DFT results

According to SevenNet-l3i5 (machine-learned potential), TiTaNbRu3 [Pmm2] has a volume of 15.8 A^3/atom. According to MACE-MPA-0 (machine-learned potential), rhombohedral Zr3Ta5C8 [#166] has a volume of 11.8 A^3/atom. At the PET-OMAD-S (machine-learned potential) level, tetragonal RhCuAl4 [#97] (+2.4% [001] uniaxial strain) shows a volume of 15.0 A^3/atom. At the SevenNet-l3i5 (machine-learned potential) level, GeSb2Se2Te2 [I-4m2] shows a volume of 28.7 A^3/atom. According to vdW-DF-cx, trigonal WMoTe4 [#164] has a volume of 25.4 A^3/atom. At the DFT (PBEsol) level, orthorhombic Sc6GaN7 [#71] (+0.5% equibiaxial strain in (100)) shows a volume of 11.1 A^3/atom. At the DFT (PBEsol) level, cubic Sc3CdC [#221] shows a volume of 18.3 A^3/atom. At the GFN1-xTB (tight binding) level, rhombohedral Mo6SnS8 [#148] shows a volume of 18.7 A^3/atom. Experimentally, it has a volume of 18.43 Å³/atom (diffraction).